Simulation summary

Calculations on tetragonal BaMnPF in P4/nmm, #129 with HISS yield a total magnetic moment per atom of 1.25 μB/atom.
Calculations on cubic Mg₃NiO₄ in Pm3̄m, #221 (-1.5% uniaxial strain along [110]) with LDA yield a total magnetic moment per atom of 0.00 μB/atom.
Calculations on Fe2CoPb in F-43m with HSE06 yield a total magnetic moment per atom of 1.99 μB/atom.
Calculations on cubic Fe₃Rh in Pm3̄m, #221 with LDA (remark: not the ground state) yield a total magnetic moment per atom of 0.00 μB/atom. Measurements on Fe0.75Rh0.25 (alloy) find a saturation moment per atom of 2.39 μB (0 K).
Calculations on Ba3NiO4 in R-3c (+2.4% uniaxial strain along [11-20]) with HSEsol yield a total magnetic moment per atom of 0.25 μB/atom.
With HSE06, we obtain for orthorhombic NbRhCo₂Ni₂ in Imm2, #44 (remark: doubtful: the run may have ended in a false, metastable or unconverged electronic or spin state) a total magnetic moment per atom of 0.94 μB/atom.
Calculations on WHfMoO6 in P1 with PBEsol (remark: not the ground state; doubtful) yield a total magnetic moment per atom of 0.19 μB/atom.
Calculations on B2 MnPd in Pm3̄m, #221 (+5.4% shear strain between [110] and [001]) with HSE03 (remark: not the ground state) yield a total magnetic moment per atom of 2.41 μB/atom.
Calculations on L12 TiCo₃ in Pm3̄m, #221 with PBEsol (remark: doubtful: the run may have ended in a false, metastable or unconverged electronic or spin state) yield a total magnetic moment per atom of 0.60 μB/atom.
Calculations on tetragonal MnAlSi in P4/nmm, #129 with HSE06 yield a total magnetic moment per atom of 1.10 μB/atom.
With rVV10, we obtain for rhombohedral NbV₂S₆ in R3̄, #148 a total magnetic moment per atom of 0.19 μB/atom.
With N12-SX, we obtain for rhombohedral CdMn₂TiO₆ in R3, #146 a total magnetic moment per atom of 0.80 μB/atom.
Calculations on CuV2O6 in P-1 with HSE06 yield a total magnetic moment per atom of 0.11 μB/atom.
Calculations on quaternary Heusler MnCoNiSn in F-43m (+1% biaxial strain in the (001) plane) with AM05 yield a total magnetic moment per atom of 1.18 μB/atom. In experiments on unstrained MnCoNiSn (F-43m), the saturation moment per atom is 1.2 μB (5 K, magnetisation isotherm to 50 kOe).
Calculations on MnGa2In6 in P-62m with r2SCAN yield a total magnetic moment per atom of 0.43 μB/atom.
With PBEsol+SOC, we obtain for cubic Gd₃ScO in Pm3̄m, #221 (at 1.5 GPa) (remark: not the ground state) a total magnetic moment per atom of 4.27 μB/atom.
Calculations on hexagonal PrAuGe in P6₃mc, #186 with PBEsol+U yield a total magnetic moment per atom of 0.68 μB/atom.
With r2SCAN, we obtain for Zr2Co2Ag in Immm (-0.75% biaxial strain in the (001) plane) a total magnetic moment per atom of 0.15 μB/atom.
Calculations on ZrCo3B in Pm-3m (on the lattice of ZrRh3B) with GAM yield a total magnetic moment per atom of 0.61 μB/atom.
Calculations on alpha-Sr₂VO₄ in I4/mmm, #139 with r2SCAN+SOC yield a total magnetic moment per atom of 0.14 μB/atom.
With r2SCAN, we obtain for cubic Co₃MgC in Pm3̄m, #221 (on the lattice of Co3ZnC) (remark: doubtful: the run may have ended in a false, metastable or unconverged electronic or spin state) a total magnetic moment per atom of 0.75 μB/atom.
Calculations on tetragonal Fe₂CuPt in P4/mmm, #123 with PBEsol+SOC yield a total magnetic moment per atom of 1.52 μB/atom.
Calculations on cubic Cs₂SrMnI₆ in Fm3̄m, #225 with HSE06 yield a total magnetic moment per atom of 0.50 μB/atom.
Calculations on orthorhombic WCrO₄ in Immm, #71 with AM05 yield a total magnetic moment per atom of 0.00 μB/atom.